Calculated properties

Calculations on STa (I4₁md, #109) with r2SCAN meta-GGA yield a density of states within about 0.2 eV of the Fermi level of 0.462 states/eV per atom, a mean Fermi velocity of 5.400 10⁵ m/s, a shear modulus (Hill average) of 101.6 GPa, a Young's modulus (Hill average) of 262.5 GPa, an elastic constant C11 of 349.6 GPa and an elastic constant C12 of 156.7 GPa.
Calculations on B₁₂Ti (Fm3̄m, #225) (fixed HfB₁₂ cell) with LAK yield a density of states within about 0.4 eV of the Fermi level of 0.139 states/eV per atom.
Calculations on CKN₅O₂ (P2₁/c, #14) with HSE06 hybrid DFT yield a calculated smallest direct gap of 4.293 eV.
With rev-vdW-DF2, we obtain for Hf₃PtS₈ (P3̄m1, #164) a hole mass (harmonic mean over directions) of 0.959 m_e.
With HSE06 hybrid DFT, we obtain for Al₂CrMn (P4/mmm, #123) (remark: doubtful) a bulk modulus of 40 GPa.
Calculations on Al₆Cu₃Ru (P3m1, #156) (applied [11̄00]–[0001] shear of +2.4%) with r2SCAN meta-GGA yield a mean distance to the nearest neighbour of 2.470 Å, a shortest distance from Ru to its first shell of neighbours of 2.426 Å and a longest distance from Ru to its first shell of neighbours of 2.856 Å.
Calculations on AlGa₇S₃Se₅ (P3m1, #156) (biaxially strained by +2.25% in the (0001) plane) with SOGGA yield a calculated smallest direct gap of 0.759 eV.
Calculations on BaGe (P-1) with r2SCAN meta-GGA yield a volume of 31.2 Å³/atom. Experiment gives BaGe (Cmcm) a volume of 32.45 Å³/atom (diffraction).
Calculations on Co₇Cr (P6̄m2, #187) with DFT (PBEsol) (remark: doubtful) yield a shear modulus (Hill average) of 134.4 GPa, a Young's modulus (Hill average) of 339.1 GPa, an elastic constant C11 of 422.6 GPa, an elastic constant C12 of 163.5 GPa, an elastic constant C13 of 119.7 GPa and an elastic constant C33 of 477.4 GPa.
Calculations on Mo₂S₆Ti (P3̄1m, #162) with rev-vdW-DF2 yield a density of states within about 0.2 eV of the Fermi level of 0.503 states/eV per atom.
Calculations on SrCuInS3 (Cmcm) with AK13 yield a mean electron mass of 0.51 m_e.
Calculations on Ti4WC4N (R-3m) with r2SCAN meta-GGA yield a lattice constant a of 3.047 Å, a lattice constant c of 37.42 Å, a density of 7.243 g/cm³ and a mean distance to the nearest neighbour of 2.151 Å.
Calculations on SiC (P-4m2) (+1% biaxial strain in the (001) plane) with BLYP yield a calculated band gap of 0.00 eV. Measurements on unstrained SiC (6H, P63mc) find a band gap of 3.05 eV (298 K).
With r2SCAN meta-GGA, we obtain for CaMn2O3 (Cmmm) a density of 4.428 g/cm³, a mean distance to the nearest neighbour of 2.034 Å, a lattice constant a of 3.943 Å, a lattice constant b of 11.64 Å, a lattice constant c of 3.233 Å and a mean distance from the Mn site to its 4 nearest neighbours of 1.961 Å.
With DFT-LDA, we obtain for NbPt₄Se₈Te₂ (P3m1, #156) a density of states within about 0.4 eV of the Fermi level of 0.355 states/eV per atom.
With r2SCAN meta-GGA, we obtain for HgLi₂S₂Se₂Si (Fmm2, #42) an energy of formation of -0.92 eV/atom.
With SevenNet-0 (machine-learned potential), we obtain for CaCoRuGe2 (C2) an energy of formation of -0.51 eV/atom.
Calculations on NaNbTe2 (P-6m2) with HISS+SOC yield an elastic constant C13 of 26.31 GPa, an elastic constant C33 of 97.23 GPa, an elastic constant C44 of 16.65 GPa, a Poisson's ratio (Hill average) of 0.276, a longitudinal speed of sound in a polycrystal of 3.823 km/s and a transverse speed of sound in a polycrystal of 2.127 km/s.
Calculations on FNS (P4̄2₁c, #114) (pressure: 1 GPa) with GW (G₀W₀@r²SCAN) yield a calculated smallest direct gap of 6.178 eV and a median energy of the optical transitions of 11.86 eV.
With HSE06 hybrid DFT, we obtain for Cu₃S₄Sb (Amm2, #38) (chemically ordered, Imm2) (remark: doubtful: a label or description may not fit the structure that was computed) a calculated band gap of 0.00 eV. Experiment gives Cu3S4Sb (famatinite, I-42m) a band gap of 0.74 eV (298 K).
Calculations on CaInCuS3 (Cmcm) with MACE-MPA-0 (machine-learned potential) yield a volume of 20.1 Å³/atom.
With MACE-MPA-0 (machine-learned potential), we obtain for Al₅Fe₄Pd (P4/mmm, #123) an elastic constant C44 of 122.1 GPa, a Poisson's ratio (Hill average) of 0.256, a longitudinal speed of sound in a polycrystal of 6.404 km/s, a transverse speed of sound in a polycrystal of 3.670 km/s and an elastic Debye temperature of 527.4 K.
Calculations on SiSn (P63mc) (+3% biaxial strain in the (0001) plane) with DFT (PBEsol) (remark: without LO-TO splitting) yield a top optical phonon of 330 cm-1.
Calculations on AsITe (P3m1, #156) with PBEsol+D3(BJ) yield an elastic constant C13 of 22.58 GPa, an elastic constant C33 of 54.87 GPa, an elastic constant C44 of 25.38 GPa and a Poisson's ratio (Hill average) of 0.242.